First-principles data

Formula	Space group	Case	experiment	Method	Remark	Result
rock-salt zinc oxide	Fm-3m	-	ZnO (P63mc): volume = 11.90 Å³/atom (298 K, diffraction)	PW91	-	V/N 10.1 Å3/atom
zinc-blende GaSb	F-43m	(110) surface, 11.0 Å film	bulk GaSb (zincblende, F-43m): band gap = 0.81 eV (4 K)	LDA	-	calculated min. direct gap 0.538 eV
Li3Al2	R-3m	Pb substituting for Al, 1 in 14	-	LDA	-	N(E) within ~0.4 eV of E_F 0.187 states/eV per atom
hcp nickel (10-10) surface	P6₃/mmc	12.7 Å thick film	-	PBEsol	-	magnetic moment per atom 0.66 μ_B/atom
MoB2	P63/mmc	N substituting for B (site 2 of 3), 1 in 32	-	PBE	-	lattice parameter along the a axis 3.002 Å; c lattice constant 14.13 Å; average distance from the dopant site to its 3 nearest neighbors 1.649 Å; ΔV/V (per-atom volumes) -0.074 %
orthorhombic ordered MgGeCSe₀.₅S₀.₅	Fmm2	-	-	PET-MAD-S 1.6 (machine-learned potential)	-	bulk modulus 85 GPa
trigonal ordered Mg₀.₅Zn₀.₅O	P3m1	neutral Zn vacancy defect (Vac_Zn), 36-atom host supercell	-	AM05+U	-	total spin magnetic moment of the cell 2 Bohr magnetons; highest spin magnetic moment among all atomic sites 0.287 Bohr magnetons
BaSrZr2O6	I-42m	-	-	HSE06@PBE	-	calculated min. direct gap 5.340 eV
ZnTa2O6	C2	(001) surface, 5.8 Å film	-	PBEsol	-	IP 5.98 eV
TaTiSi₂	-	(010) film, about 10 Å thick, orientation given in the ordered crystal's axes, with hafnium in place of the outermost tantalum	-	HSE06	-	calculated energy gap 0.00 eV
trigonal HfSnSSe₃	P3m1	neutral Sn-on-Se antisite defect (Sn_Se) (site 2 of 3), 24-atom host supercell, chemical potentials taken from the elemental phases	-	LDA	doubtful: it includes the strain energy of another functional's geometry	E_f 2.68 eV
monoclinic Sc₅InN₆	C2/m	-	-	SevenNet-0 (machine-learned potential)	-	V/N 11.7 Å3/atom